Calculated properties

* MgCd2HgTe4 (Pm, monoclinic), neutral V(Te) center (next to 3 Cd and 1 Mg), 32-atom host supercell: vdW-DF2 calculated largest spacing between adjacent energy levels near the Fermi level 0.869 eV, calculated occupied-unoccupied gap 0.869 eV
* ordered In0.5Ga0.5Se (P-6m2, hexagonal), Mg(Ga) center (next to 1 In and 3 Se), on 1 of 12 sublattice sites: HISS calculated largest spacing between adjacent energy levels near the Fermi level 1.005 eV, calculated occupied-unoccupied gap 0.251 eV, net magnetic moment of the simulation cell (spin only) 1 Bohr magnetons, largest on-site spin moment 0.149 Bohr magnetons
* Mg6Cd9BiSe14 (Cm): r2SCAN calculated largest spacing between adjacent energy levels near the Fermi level 0.526 eV, calculated occupied-unoccupied gap 0.319 eV
* Cs3H2Br (P-3m1, trigonal), neutral H(i) center, 24-atom host supercell: optB88-vdW calculated largest spacing between adjacent energy levels near the Fermi level 2.149 eV, calculated occupied-unoccupied gap 0.563 eV
* 2H-cuprous aluminate (P63/mmc, hexagonal): WC calculated largest spacing between adjacent energy levels near the Fermi level 1.947 eV, calculated occupied-unoccupied gap 1.947 eV
* tin(IV) sulfide (SnS2) (R-3m, rhombohedral): RS-DDH calculated largest spacing between adjacent energy levels near the Fermi level 2.397 eV, calculated occupied-unoccupied gap 2.397 eV [experiment: SnS2 (2H polytype, hexagonal layered, P-3m1): band gap 2.25 eV (single crystal, 300 K, FTIR optical absorption)]
* MgCdS2 (Pmc21): HISS calculated largest spacing between adjacent energy levels near the Fermi level 3.748 eV, calculated occupied-unoccupied gap 3.748 eV
* Si2C3 (Cm), N substituting for C (site 6 of 6), 1 in 30: HSE06 calculated largest spacing between adjacent energy levels near the Fermi level 1.240 eV, calculated occupied-unoccupied gap 1.240 eV, net magnetic moment of the simulation cell (spin only) 1 Bohr magnetons, largest on-site spin moment 0.352 Bohr magnetons
* ZnTe (P6422), Pd substituting for Zn, 1 in 12: HSE06 calculated largest spacing between adjacent energy levels near the Fermi level 0.413 eV, calculated occupied-unoccupied gap 0.000 eV [experiment: undoped ZnTe (F-43m): band gap 2.26 eV (298 K)]
* SnPt3S8, neutral V(S) center (site 2 of 4) in a sheet, 36-atom host supercell: HSE03+SOC calculated largest spacing between adjacent energy levels near the Fermi level 1.049 eV, calculated occupied-unoccupied gap 1.049 eV
* Ag3TeSe3Br (R3m): TM calculated largest spacing between adjacent energy levels near the Fermi level 0.848 eV, calculated occupied-unoccupied gap 0.848 eV
* lutetium oxyselenide (Lu2O2Se) (P63/mmc, hexagonal): PBEsol calculated largest spacing between adjacent energy levels near the Fermi level 1.924 eV, calculated occupied-unoccupied gap 1.924 eV
* MoOBr4 (I4, tetragonal), neutral Br(i) center, 30-atom host supercell: mBEEF calculated largest spacing between adjacent energy levels near the Fermi level 0.481 eV, calculated occupied-unoccupied gap 0.000 eV
* ordered CdS0.4Se0.6 (C2, monoclinic): DD-RSH-CAM calculated largest spacing between adjacent energy levels near the Fermi level 2.185 eV, calculated occupied-unoccupied gap 2.185 eV
* Sr3GeO5 (I4/mcm), Si substituting for Ge, 1 in 4: HSE06 calculated largest spacing between adjacent energy levels near the Fermi level 4.630 eV, calculated occupied-unoccupied gap 4.630 eV
* orthorhombic-II hafnia, W(Hf) center, on 1 of 8 sublattice sites: r2SCAN+rVV10 calculated largest spacing between adjacent energy levels near the Fermi level 2.039 eV, calculated occupied-unoccupied gap 1.176 eV [experiment: undoped HfO2 (monoclinic, P21/c): band gap 5.7 eV]